Relaxed structures from a DFT study of Se on O's site in HfSiO4 (I41/amd)

They can include metastable forms and reference structures, such as a clean host or a free molecule. Learned potentials proposed many of the starting structures, and made any amorphous part.

A periodic cell (Hf42O167SeSi42, charge +6), relaxed in r2SCAN:
252
Lattice="-13.1625 0 5.9708 -6.5812 -13.1625 0 3.2906 3.2906 14.927" pbc="T T T"
O -4.544 -8.181 0.376
Si -3.284 -4.952 0.725
O -6.399 -10.359 1.079
O -9.54 -12.748 1.721
O -3.298 -6.153 1.829
O -3.263 -3.744 1.83
Se -7.776 -12.704 2.021
Si -5.297 -10.272 2.234
Si -6.571 -4.924 2.237
Hf -3.459 -1.795 2.266
O -7.792 -8.236 2.582
O -5.384 -8.664 2.726
O -5.405 -1.651 2.652
O -1.256 -1.224 2.759
O -7.905 -11.68 3.309
O -11.958 -11.566 3.312
O -7.787 -4.943 3.311
O -5.344 -4.918 3.303
Hf -9.865 -4.921 3.719
Si -6.63 -1.646 3.742
Si -6.705 -8.284 3.766
Hf -3.293 -4.959 3.773
Hf -10.036 -11.417 3.901
O -3.325 -7.061 4.106
O -9.864 -6.999 4.125
O -9.848 -2.86 4.133
O -3.256 -2.835 4.122
O -3.374 -0.4 4.094
O -9.854 -9.411 4.171
O -6.527 -7.037 4.745
O -13.158 -9.492 4.808
O -6.736 -9.508 4.813
O -13.178 -7.076 4.808
O -6.586 -2.866 4.803
O -6.597 -0.428 4.811
O 0.136 -0.362 4.822
Si -9.858 -8.179 5.24
Hf -13.158 -5.054 5.173
Hf -6.589 -4.932 5.209
Si -9.807 -1.646 5.198
Si -3.282 -1.601 5.212
Hf -13.21 -11.544 5.263
Hf -6.525 -11.509 5.349
O -17.735 -11.71 5.622
O -8.663 -11.521 5.634
O -11.107 -4.94 5.637
O -8.663 -4.947 5.622
O -4.504 -4.933 5.611
O -2.084 -4.942 5.61
O -15.269 -11.48 5.674
O -11.104 -11.481 5.69
O -4.527 -8.307 6.248
O -15.265 -8.28 6.324
O -11.08 -8.225 6.301
O -8.638 -8.186 6.304
O -11.041 -1.657 6.271
O -8.629 -1.641 6.315
O -4.492 -1.635 6.288
O -2.043 -1.585 6.259
Hf -13.029 -1.931 6.566
Si -16.505 -11.656 6.666
Hf -13.122 -8.277 6.699
Hf -6.579 -8.218 6.742
Si -9.877 -4.952 6.705
Si -3.293 -4.934 6.704
Hf -6.547 -1.664 6.723
Si -9.85 -11.511 6.759
O -13.176 -10.323 7.139
O -13.165 -6.216 7.111
O -6.58 -6.158 7.093
O -6.587 -3.728 7.106
O -6.591 0.419 7.132
O -6.55 -10.315 7.153
O -13.201 -3.791 7.154
O 0.015 0.436 7.156
O -16.858 -10.323 7.679
O -9.842 -10.291 7.811
O -9.877 -6.159 7.793
O -3.304 -6.16 7.761
O -9.89 -3.723 7.776
O -3.284 -3.709 7.771
O -9.859 0.418 7.843
O -3.279 0.428 7.807
Si -13.146 -11.536 8.222
Hf -9.857 -8.226 8.224
Hf -3.286 -8.229 8.177
Hf -16.308 -8.124 8.198
Si -13.17 -5.04 8.221
Si -6.588 -4.945 8.186
Hf -9.802 -1.7 8.211
Hf -3.283 -1.641 8.217
Si 0.02 1.641 8.256
O -12.014 -1.574 8.508
O -11.932 -8.259 8.612
O -14.347 -8.25 8.614
O -7.785 -8.238 8.612
O -5.362 -8.23 8.599
O -7.787 -1.654 8.63
O -5.358 -1.643 8.611
O -1.205 -1.644 8.622
O -14.392 -11.506 9.271
O -11.938 -11.531 9.3
O -18.476 -11.389 9.34
O -14.399 -5.001 9.274
O -11.953 -4.974 9.281
O -7.806 -4.943 9.267
O -5.374 -4.941 9.261
O -1.201 1.643 9.315
O 1.235 1.637 9.327
Si -13.123 -8.256 9.709
Si -6.57 -8.235 9.686
Hf -9.871 -4.972 9.696
Hf -3.302 -4.919 9.659
Si -6.56 -1.645 9.706
Si 0.003 -1.643 9.72
Hf -3.269 1.646 9.719
Si -13.038 -1.58 9.759
Hf -16.344 -11.638 9.852
O -16.393 -9.492 10.047
O -9.864 -9.452 10.122
O -9.875 -7.027 10.113
O -3.309 -6.992 10.077
O -9.908 -2.886 10.089
O -3.292 -2.849 10.103
O -9.899 -0.49 10.136
O -3.276 -0.419 10.114
O -13.204 -2.852 10.691
O -13.155 -9.468 10.782
O -6.574 -9.444 10.784
O -13.158 -7.029 10.77
O -6.584 -7.021 10.768
O -6.574 -2.862 10.776
O -6.583 -0.425 10.778
O 0.011 -0.431 10.809
Si -3.312 -8.208 11.131
Si -16.455 -8.291 11.165
Si -9.884 -8.239 11.197
Hf -13.157 -4.967 11.187
Hf -6.596 -4.927 11.158
Si -9.88 -1.714 11.219
Si -3.287 -1.636 11.189
Hf -6.519 1.633 11.222
Hf 0.021 1.633 11.219
O -15.21 -11.575 11.64
O -8.663 -4.95 11.594
O -11.095 -4.942 11.596
O -4.53 -4.913 11.569
O -2.083 -4.9 11.578
O -4.474 1.651 11.617
O -2.035 1.662 11.633
O -17.627 -11.535 11.65
O 2.089 1.695 11.652
O -15.247 -8.252 12.244
O -11.094 -8.237 12.282
O -8.664 -8.236 12.278
O -4.503 -8.212 12.26
O -11.105 -1.695 12.281
O -8.659 -1.68 12.276
O -4.503 -1.624 12.272
O -2.075 -1.633 12.281
Hf -6.627 -8.233 12.601
Si -3.312 -4.87 12.618
Hf -13.171 -8.236 12.681
Si -9.879 -4.948 12.678
Hf -13.156 -1.659 12.744
Hf -6.581 -1.654 12.684
Hf 0 -1.654 12.689
Si -9.835 1.618 12.745
Si -3.258 1.668 12.693
O -13.161 -10.311 13.1
O -13.172 -6.155 13.077
O -6.589 -6.196 13.105
O -13.175 -3.724 13.066
O -6.601 -3.737 13.082
O -6.563 0.42 13.104
O 0.053 0.439 13.147
O -6.511 -10.265 13.158
O -3.3 -6.086 13.713
O -3.336 -3.685 13.741
O -16.424 -10.314 13.785
O -9.852 -10.291 13.785
O -9.876 -6.165 13.762
O -9.876 -3.738 13.765
O -9.861 0.401 13.802
O -3.269 0.456 13.778
Hf -3.244 -8.106 13.991
Si -6.632 -4.95 14.148
Hf -9.906 -8.22 14.179
Si -13.176 -4.938 14.16
Hf -9.861 -1.67 14.199
Hf -3.293 -1.59 14.155
Si -6.587 1.637 14.18
Si 0.066 1.662 14.213
O -14.386 -8.222 14.574
O -11.951 -8.227 14.588
O -7.758 -8.244 14.592
O -7.789 -1.651 14.586
O -5.348 -1.653 14.596
O -11.947 -1.647 14.605
O -1.216 -1.64 14.598
O -5.206 -8.156 14.732
O -5.404 -4.974 15.228
O -14.389 -4.933 15.24
O -11.963 -4.934 15.246
O -7.814 -4.958 15.264
O -7.793 1.635 15.272
O -5.366 1.647 15.257
O 1.296 1.639 15.334
O -1.162 1.671 15.304
Hf -3.39 -4.832 15.536
Si -6.558 -8.053 15.601
Si -13.176 -8.221 15.656
Hf -9.905 -4.942 15.656
Si -6.575 -1.637 15.662
Hf -9.858 1.639 15.695
Hf -3.331 1.651 15.651
O -9.867 -9.452 16.092
O -16.464 -9.438 16.064
O -9.872 -7.022 16.086
O -9.873 -2.876 16.081
O -3.251 -2.884 16.112
O -9.861 -0.428 16.121
O -3.282 -0.427 16.076
O -13.168 -9.434 16.744
O -13.167 -7.012 16.749
O -6.57 -2.863 16.736
O -6.629 -7.031 16.823
O -13.167 -2.86 16.768
O -6.585 -0.431 16.753
Hf -13.18 -4.929 17.148
Si -9.9 -8.234 17.161
Hf -6.636 -4.883 17.159
Si -9.868 -1.665 17.166
Hf -6.583 1.643 17.15
O -11.113 -4.978 17.577
O -8.667 -4.964 17.583
O -4.521 1.647 17.564
O -8.638 1.721 17.613
O -15.252 -8.194 18.196
O -8.652 -1.701 18.248
O -11.096 -8.227 18.262
O -11.078 -1.684 18.259
Hf -13.15 -8.233 18.596
Si -9.896 -4.993 18.644
Si -9.854 1.703 18.677
O -13.241 -6.189 19.108
O -13.172 -3.735 19.086
O -6.526 2.873 19.067
O -9.813 0.399 19.694
O -9.869 2.866 19.867
Si -13.206 -4.951 20.161
O -11.927 -1.67 20.573

A periodic cell (Hf16O63SeSi16, charge +5, atomic moments summing to 0.8 μB), relaxed in r2SCAN with forces of up to 0.14 eV/Å left:
96
Lattice="6.5812 -6.5812 5.9708 6.5812 6.5812 5.9708 -6.5812 -6.5812 5.9708" pbc="T T T"
O -1.226 -1.688 2.647
O 1.181 -1.643 2.595
Si 0.013 -1.709 3.73
Hf 3.375 1.509 3.831
O 3.218 -2.906 4.129
O 3.29 -0.499 4.156
O 0.009 -2.919 4.797
O 0.025 -0.494 4.807
Hf -0.042 -4.937 5.25
Si 3.256 -1.717 5.229
O -4.607 -5.064 5.628
O 4.552 -4.811 5.579
O 2.098 1.583 5.65
O 2.061 -4.998 5.651
O -2.147 -4.832 5.703
O 4.528 1.58 5.668
O 2.062 -1.69 6.331
O 4.486 -1.731 6.284
Si 3.301 -4.823 6.627
Hf 6.523 -1.591 6.618
Si -3.405 -4.977 6.716
Hf 0.017 -1.655 6.732
Si 3.299 1.586 6.738
Hf 6.612 4.705 6.707
O -0.044 -6.121 7.132
O 0.015 -3.697 7.137
O 6.62 0.389 7.128
O 6.563 2.772 7.148
O 6.739 -3.7 7.243
O 3.71 -6.176 7.627
O -3.226 -6.14 7.821
Se 5.52 -5.779 7.824
O 3.261 -3.772 7.843
O 3.283 0.394 7.823
O 3.32 2.805 7.812
Hf 3.264 -8.375 8.202
Hf -3.294 -8.241 8.205
Si -0.017 -4.903 8.208
Hf 3.26 -1.639 8.223
Si 6.572 1.56 8.246
Si 7.736 -3.611 8.549
O -1.217 -8.233 8.616
O 1.211 -8.177 8.614
O 7.819 -1.835 8.58
O 5.356 -1.515 8.551
O -1.196 -1.626 8.659
O 1.215 -1.567 8.674
O 7.889 -5.065 9.271
O 1.209 -4.999 9.274
O -1.224 -4.859 9.289
O 5.361 1.573 9.332
O 7.785 1.559 9.315
O 5.266 -5.196 9.366
Si -0.008 -8.182 9.685
Si 6.503 -1.626 9.651
Hf 3.298 1.613 9.713
Hf 9.848 1.639 9.66
Hf 3.167 -4.885 9.821
Si 0.013 -1.587 9.763
O 3.275 -7.01 10.05
O 3.248 -9.454 10.109
O 6.714 -3.168 10.141
O 9.809 -2.91 10.077
O 3.308 -2.847 10.119
O 9.894 -0.453 10.104
O 3.319 -0.421 10.14
O 0.018 -9.394 10.766
O -0.057 -6.978 10.76
O 0.053 -2.869 10.786
O 6.597 -0.57 10.833
O -0.038 -0.399 10.92
Hf 0.026 -11.417 10.96
Si 3.269 -8.207 11.169
Hf 6.636 -5.064 11.166
Hf -0.009 -4.952 11.195
Si 9.873 -1.693 11.177
Si 3.315 -1.635 11.21
O 2.066 -4.911 11.627
O 4.512 -4.914 11.593
O 4.494 -8.246 12.275
O 2.059 -8.148 12.251
O 4.551 -1.695 12.261
O 8.667 -1.663 12.288
O 11.11 -1.75 12.253
O 2.09 -1.64 12.286
Si 3.311 -4.906 12.685
Hf 6.584 -1.577 12.775
O 6.612 -3.688 12.945
O 6.579 -6.145 13.055
O 2.8 -10.291 13.77
O 3.299 -6.129 13.761
O 3.268 -3.714 13.772
Hf 3.408 -8.12 14.145
Si 6.581 -4.88 14.064
O 5.377 -4.884 15.167
O 7.784 -4.869 15.18

A periodic cell (Hf16O63SeSi16, charge +6), relaxed in HSE06 with forces of up to 0.20 eV/Å left:
96
Lattice="6.5812 -6.5812 5.9708 6.5812 6.5812 5.9708 -6.5812 -6.5812 5.9708" pbc="T T T"
O -1.217 -1.566 2.557
O 1.17 -1.611 2.588
Si -0.029 -1.664 3.685
Hf 3.41 1.37 3.846
O 3.302 -2.969 4.103
O 3.277 -0.579 4.155
O -0.019 -2.89 4.747
O -0.007 -0.462 4.778
Si 3.268 -1.806 5.228
Hf -0.068 -4.915 5.257
O 2.421 -4.986 5.558
O 2.06 1.542 5.648
O 4.493 1.583 5.646
O -4.66 -5.023 5.712
O -2.168 -4.823 5.708
O 4.487 -1.785 6.29
O 2.057 -1.725 6.295
O 5.08 -5.018 6.403
Hf 6.512 -1.555 6.645
Si -3.407 -4.936 6.745
Hf 0.023 -1.669 6.687
Si 3.265 1.598 6.733
Hf 6.542 4.735 6.681
Si 3.423 -4.979 6.809
O -0.024 -6.11 7.123
O 0.037 -3.719 7.091
O 6.584 0.413 7.12
O 6.539 2.794 7.135
O 6.865 -3.64 7.635
O 3.235 -6.206 7.825
O -3.281 -6.132 7.825
O 3.266 -3.756 7.846
O 3.292 0.394 7.803
O 3.292 2.823 7.783
Se 6.353 -5.259 7.955
Hf -3.322 -8.265 8.163
Hf 3.241 -8.269 8.194
Si -0.024 -4.901 8.195
Hf 3.234 -1.667 8.227
Si 6.523 1.592 8.224
O -1.246 -8.252 8.635
O 1.164 -8.255 8.643
O -1.224 -1.701 8.637
O 7.825 -1.656 8.623
O 1.177 -1.583 8.628
O 5.346 -1.512 8.56
Si 8.051 -3.343 8.992
O 5.335 -5.068 9.223
O 1.148 -4.957 9.297
O 7.837 -5.006 9.299
O -1.257 -4.862 9.251
O 5.338 1.599 9.325
O 7.729 1.56 9.306
Hf 9.746 1.619 9.552
Si -0.043 -8.251 9.719
Hf 3.163 -4.96 9.686
Si -0.01 -1.638 9.724
Si 6.473 -1.524 9.669
Hf 3.299 1.622 9.658
O 9.905 -0.495 10.038
O 3.234 -9.474 10.091
O 3.275 -7.036 10.099
O 9.451 -2.957 10.052
O 3.279 -2.852 10.102
O 3.267 -0.411 10.139
O 6.818 -3.027 10.264
O -0.027 -9.455 10.832
O -0.085 -7.02 10.77
O 0.001 -2.885 10.767
O 6.52 -0.476 10.847
Hf 0.076 -11.523 10.883
O -0.053 -0.444 10.863
Si 3.25 -8.251 11.156
Hf -0.008 -4.95 11.171
Hf 6.558 -5.048 11.215
Si 9.752 -1.676 11.156
Si 3.264 -1.645 11.188
O 4.485 -4.901 11.514
O 2.036 -4.936 11.568
O 4.493 -8.271 12.235
O 11.016 -1.775 12.167
O 2.049 -8.208 12.253
O 4.5 -1.689 12.253
O 2.041 -1.634 12.265
O 8.567 -1.65 12.254
Si 3.277 -4.887 12.588
Hf 6.54 -1.575 12.797
O 6.519 -3.715 12.967
O 6.474 -6.161 13.061
O 3.288 -6.11 13.665
O 3.217 -3.724 13.704
O 2.867 -10.259 13.824
Hf 3.429 -8.071 14.042
Si 6.505 -4.905 14.069
O 7.759 -4.914 15.116
O 5.321 -4.923 15.217

A periodic cell (Hf16O63SeSi16, charge +5, net moment 1 μB), relaxed in HSE06 with forces of up to 0.21 eV/Å left:
96
Lattice="6.5812 -6.5812 5.9708 6.5812 6.5812 5.9708 -6.5812 -6.5812 5.9708" pbc="T T T"
O -1.193 -1.555 2.552
O 1.188 -1.636 2.582
Si -0.006 -1.665 3.683
Hf 3.434 1.379 3.881
O 3.249 -2.945 4.119
O 3.306 -0.571 4.164
O -0.032 -2.885 4.749
O 0.039 -0.472 4.779
Si 3.28 -1.788 5.24
Hf -0.044 -4.92 5.25
O 2.074 -4.978 5.616
O 4.554 -4.942 5.601
O -4.723 -5.042 5.721
O -2.218 -4.832 5.702
O 2.118 1.54 5.699
O 4.545 1.581 5.679
O 4.507 -1.757 6.29
O 2.075 -1.72 6.313
Si -3.46 -4.95 6.742
Si 3.301 -4.963 6.673
Hf 0.03 -1.67 6.684
Hf 6.536 -1.566 6.65
Hf 6.569 4.72 6.681
Si 3.323 1.597 6.768
O -0.064 -6.121 7.142
O -0.004 -3.71 7.109
O 6.617 0.402 7.123
O 6.569 2.783 7.134
O 6.847 -3.687 7.648
O 3.358 -6.19 7.734
O -3.275 -6.133 7.834
O 3.332 -3.771 7.783
O 3.326 0.392 7.835
O 3.329 2.827 7.813
Se 6.23 -5.3 7.909
Hf -3.309 -8.27 8.173
Hf 3.267 -8.261 8.181
Si -0.018 -4.902 8.199
Hf 3.256 -1.67 8.223
Si 6.562 1.582 8.233
O -1.227 -8.275 8.642
O 1.188 -8.239 8.641
O -1.215 -1.682 8.645
O 7.833 -1.685 8.607
O 1.195 -1.597 8.636
O 5.365 -1.521 8.561
Si 8.063 -3.386 8.979
O 5.379 -5.095 9.312
O 1.195 -4.967 9.264
O -1.221 -4.858 9.284
O 5.359 1.591 9.322
O 7.77 1.559 9.297
O 7.955 -4.988 9.394
Si -0.019 -8.252 9.719
Hf 3.219 -4.955 9.666
Si 0.003 -1.642 9.726
Si 6.496 -1.539 9.667
Hf 3.301 1.624 9.7
Hf 9.815 1.621 9.666
O 9.492 -2.947 10.045
O 3.252 -9.456 10.096
O 3.293 -7.025 10.068
O 3.31 -2.864 10.086
O 9.883 -0.499 10.061
O 3.281 -0.428 10.145
O 6.84 -3.028 10.27
O -0.002 -9.449 10.837
O -0.058 -7.019 10.768
O 0.033 -2.895 10.763
O 6.532 -0.492 10.846
Hf -0.043 -11.527 10.864
O -0.051 -0.456 10.873
Si 3.268 -8.228 11.15
Hf 0.04 -4.959 11.175
Hf 6.623 -5.048 11.196
Si 3.288 -1.662 11.187
Si 9.774 -1.694 11.159
O 4.525 -4.908 11.544
O 2.084 -4.934 11.568
O 2.066 -8.176 12.243
O 4.504 -8.232 12.235
O 11.041 -1.808 12.164
O 2.063 -1.658 12.26
O 4.52 -1.708 12.253
O 8.595 -1.651 12.266
Si 3.315 -4.886 12.62
Hf 6.556 -1.575 12.794
O 6.595 -3.706 12.943
O 6.555 -6.168 13.045
O 3.305 -6.104 13.706
O 3.252 -3.722 13.734
O 2.858 -10.246 13.8
Si 6.575 -4.901 14.035
Hf 3.429 -8.06 14.053
O 5.354 -4.911 15.113
O 7.771 -4.911 15.145

A periodic cell (Hf16O63SeSi16, charge +4), relaxed in HSE06 with forces of up to 0.16 eV/Å left:
96
Lattice="6.5812 -6.5812 5.9708 6.5812 6.5812 5.9708 -6.5812 -6.5812 5.9708" pbc="T T T"
O 1.185 -1.686 2.598
O -1.208 -1.594 2.566
Si -0.016 -1.671 3.688
Hf 3.433 1.396 3.919
O 3.212 -2.927 4.111
O 3.315 -0.562 4.18
O -0.052 -2.882 4.767
O 0.04 -0.48 4.781
Si 3.272 -1.784 5.245
Hf -0.077 -4.919 5.262
O 4.419 -4.931 5.474
O 2.003 -4.969 5.636
O -4.744 -5.031 5.721
O -2.246 -4.84 5.714
O 2.118 1.525 5.75
O 4.551 1.591 5.712
O 4.5 -1.764 6.297
O 2.069 -1.713 6.321
Si 3.269 -4.962 6.653
Hf 0.021 -1.665 6.69
Hf 6.538 -1.59 6.674
Hf 6.567 4.74 6.703
Si -3.491 -4.951 6.758
Si 3.326 1.597 6.799
O -0.033 -3.707 7.126
O 6.603 0.397 7.133
O 6.564 2.786 7.137
O -0.088 -6.127 7.16
O 3.328 -6.193 7.713
O 6.909 -3.66 7.68
O -3.285 -6.134 7.848
Se 6.216 -5.318 7.768
O 3.316 -3.767 7.763
O 3.314 2.831 7.836
O 3.33 0.388 7.861
Hf -3.321 -8.259 8.185
Hf 3.258 -8.257 8.186
Si -0.018 -4.904 8.213
Hf 3.252 -1.673 8.229
Si 6.532 1.585 8.237
O 7.835 -1.667 8.629
O 1.189 -1.599 8.645
O 5.36 -1.52 8.573
O -1.236 -8.282 8.652
O 1.177 -8.248 8.651
O -1.222 -1.675 8.656
Si 8.056 -3.398 8.982
O 5.378 -5.094 9.251
O 1.207 -4.964 9.262
O -1.21 -4.86 9.31
O 5.33 1.6 9.327
O 7.737 1.56 9.302
O 8.02 -4.95 9.48
Hf 3.264 -4.956 9.642
Si -0.029 -8.256 9.731
Si -0.002 -1.643 9.736
Si 6.495 -1.536 9.677
Hf 3.26 1.626 9.729
Hf 9.782 1.633 9.653
O 3.235 -9.452 10.113
O 3.289 -7.027 10.066
O 3.304 -2.863 10.086
O 9.514 -2.92 10.054
O 9.863 -0.484 10.063
O 3.269 -0.431 10.158
O 6.835 -3.011 10.295
O -0.023 -9.455 10.85
O -0.057 -7.026 10.78
O 0.032 -2.889 10.778
Hf -0.122 -11.531 10.897
O -0.067 -0.456 10.877
O 6.512 -0.487 10.856
Si 3.261 -8.221 11.159
Hf 0.052 -4.961 11.182
Hf 6.629 -5.05 11.152
Si 3.281 -1.666 11.195
Si 9.77 -1.677 11.165
O 4.53 -4.907 11.527
O 2.092 -4.936 11.563
O 4.496 -8.223 12.242
O 11.035 -1.787 12.176
O 2.06 -8.166 12.253
O 2.057 -1.656 12.268
O 4.512 -1.71 12.259
O 8.588 -1.646 12.271
Si 3.323 -4.885 12.61
Hf 6.548 -1.585 12.797
O 6.589 -3.707 12.945
O 6.545 -6.17 13.041
O 3.304 -6.102 13.697
O 3.254 -3.715 13.721
O 2.885 -10.238 13.812
Si 6.569 -4.906 14.036
Hf 3.42 -8.062 14.071
O 5.336 -4.908 15.103
O 7.745 -4.919 15.168

A periodic cell (Hf16O63SeSi16, charge +3, net moment 1 μB), relaxed in HSE06 with forces of up to 0.17 eV/Å left:
96
Lattice="6.5812 -6.5812 5.9708 6.5812 6.5812 5.9708 -6.5812 -6.5812 5.9708" pbc="T T T"
O 1.194 -1.752 2.642
O -1.249 -1.882 2.707
Si -0.005 -1.76 3.737
Hf 3.399 1.532 3.857
O 3.236 -2.88 4.113
O 3.277 -0.487 4.162
O 0.042 -0.52 4.79
O 0.022 -2.923 4.855
Si 3.26 -1.708 5.227
Hf -0.043 -4.941 5.266
O 4.448 -4.853 5.542
O 2.03 -4.949 5.64
O -4.638 -5.053 5.661
O -2.174 -4.832 5.716
O 2.099 1.586 5.66
O 4.535 1.599 5.694
O 2.073 -1.691 6.331
O 4.489 -1.697 6.274
Hf 6.533 -1.552 6.61
Si -3.429 -4.959 6.728
Si 3.268 -4.934 6.677
Hf 0.029 -1.657 6.738
Si 3.294 1.608 6.754
Hf 6.582 4.733 6.759
O 6.641 0.419 7.132
O 6.575 2.774 7.145
O -0.041 -6.125 7.152
O 0 -3.704 7.162
O 6.808 -3.504 7.252
O 3.288 -6.187 7.723
Se 6.01 -5.919 7.679
O -3.246 -6.12 7.831
O 3.325 -3.756 7.797
O 3.277 0.404 7.826
O 3.279 2.824 7.818
Hf 3.277 -8.284 8.213
Hf -3.309 -8.243 8.197
Si 0.006 -4.91 8.224
Hf 3.276 -1.655 8.222
Si 6.559 1.581 8.251
O -1.23 -8.221 8.621
O 1.196 -8.2 8.618
Si 7.746 -3.533 8.566
O 5.374 -1.45 8.551
O 7.864 -1.761 8.658
O -1.179 -1.606 8.669
O 1.218 -1.576 8.681
O 5.388 -5.304 9.178
O 1.224 -4.954 9.285
O 7.939 -4.973 9.293
O -1.202 -4.862 9.3
O 5.35 1.582 9.334
O 7.77 1.563 9.312
Si -0.018 -8.184 9.682
Hf 3.279 -4.965 9.661
Si 6.505 -1.589 9.655
Hf 3.257 1.628 9.715
Hf 9.839 1.658 9.671
Si 0.022 -1.573 9.776
O 3.194 -9.467 10.15
O 3.315 -7.042 10.079
O 6.683 -3.138 10.116
O 3.332 -2.864 10.095
O 9.847 -2.892 10.083
O 3.301 -0.432 10.149
O 9.885 -0.447 10.109
O -0.042 -6.964 10.735
O -0.012 -9.387 10.761
O 0.031 -2.845 10.797
O 6.569 -0.557 10.853
O -0.042 -0.392 10.92
Hf -0.063 -11.416 11.051
Hf 6.62 -5.081 11.112
Si 3.273 -8.226 11.191
Hf 0.047 -4.925 11.198
Si 3.301 -1.664 11.197
Si 9.859 -1.683 11.183
O 4.544 -4.925 11.519
O 2.111 -4.932 11.579
O 8.623 -1.711 12.24
O 4.507 -8.27 12.279
O 2.079 -8.106 12.274
O 4.535 -1.699 12.252
O 11.073 -1.708 12.277
O 2.082 -1.643 12.284
Si 3.344 -4.904 12.629
Hf 6.581 -1.597 12.784
O 6.587 -3.702 12.954
O 6.568 -6.143 13.053
O 3.346 -6.112 13.73
O 3.299 -3.715 13.725
O 2.819 -10.255 13.771
Hf 3.421 -8.096 14.148
Si 6.574 -4.889 14.081
O 5.365 -4.883 15.178
O 7.757 -4.892 15.206

A periodic cell (Hf16O63SeSi16, charge +2), relaxed in HSE06 with forces of up to 0.14 eV/Å left:
96
Lattice="6.5812 -6.5812 5.9708 6.5812 6.5812 5.9708 -6.5812 -6.5812 5.9708" pbc="T T T"
O 1.171 -1.572 2.584
O -1.233 -1.85 2.684
Si -0.005 -1.652 3.718
Hf 3.3 1.634 3.73
O 3.342 -2.904 4.142
O 3.285 -0.462 4.128
O 0.094 -2.846 4.812
O -0.049 -0.395 4.751
Hf 0.011 -4.908 5.238
Si 3.307 -1.674 5.212
O -4.476 -4.987 5.632
O -2.05 -4.923 5.639
O 2.238 -4.92 5.559
O 2.071 1.619 5.645
O 4.497 1.636 5.616
O 4.776 -5.228 6.096
O 4.524 -1.681 6.29
O 2.097 -1.642 6.288
Hf 6.64 4.676 6.607
Si -3.259 -4.944 6.717
Hf 0.017 -1.633 6.698
Hf 6.603 -1.586 6.688
Si 3.289 1.621 6.704
Si 3.228 -4.974 6.805
O 0.051 -6.121 7.111
O 0.046 -3.715 7.12
O 6.724 -3.613 7.093
O 6.551 0.404 7.13
O 6.59 2.758 7.091
Se 5.754 -6.199 7.315
O -3.299 -6.153 7.79
O -3.299 -3.732 7.783
O 3.289 -3.732 7.804
O 3.331 0.417 7.786
O 3.279 2.822 7.793
O 3.111 -6.173 7.859
Hf 3.274 -8.293 8.223
Hf -3.281 -8.217 8.194
Si 0.008 -4.922 8.199
Hf 3.304 -1.642 8.205
Si 6.56 1.591 8.213
Si 6.559 -4.468 8.414
O -1.218 -8.198 8.601
O 1.21 -8.245 8.61
O 5.395 -1.668 8.639
O -1.2 -1.647 8.611
O 1.228 -1.62 8.592
O 7.816 -1.609 8.633
O -1.22 -4.95 9.257
O 1.196 -4.925 9.299
O 7.791 -4.86 9.322
O 7.78 1.634 9.268
O 5.373 1.655 9.295
O 5.346 -4.497 9.459
Hf 9.81 1.622 9.58
Si -0.008 -8.224 9.666
Si 0.022 -1.629 9.668
Si 6.611 -1.597 9.718
Hf 3.33 1.632 9.678
Hf 3.249 -4.923 9.763
O 3.241 -9.466 10.126
O 3.353 -7.025 10.112
O 9.859 -2.864 10.087
O 3.235 -2.848 10.117
O 3.317 -0.424 10.107
O 9.933 -0.419 10.13
O -0.01 -9.44 10.737
O 0.029 -2.893 10.712
O 0.002 -7.022 10.753
O 6.675 -2.792 10.825
O 0.041 -0.438 10.771
O 6.594 -0.377 10.777
Hf 0.158 -11.452 11.069
Hf -0.023 -4.989 11.143
Si 3.309 -8.236 11.189
Si 9.881 -1.665 11.179
Si 3.307 -1.636 11.181
Hf 6.567 -4.898 11.264
O 2.047 -4.962 11.601
O 4.478 -4.961 11.635
O 11.099 -1.762 12.245
O 4.522 -8.268 12.263
O 2.09 -8.201 12.258
O 2.088 -1.642 12.255
O 4.513 -1.642 12.261
O 8.683 -1.633 12.273
Si 3.256 -4.952 12.675
Hf 6.601 -1.619 12.677
O 6.542 -6.143 13.109
O 6.537 -3.715 13.119
O 3.239 -3.73 13.742
O 3.265 -6.158 13.757
Hf 3.309 -8.252 14.164
Si 6.541 -4.934 14.179
O 7.798 -4.935 15.216
O 5.359 -4.928 15.314
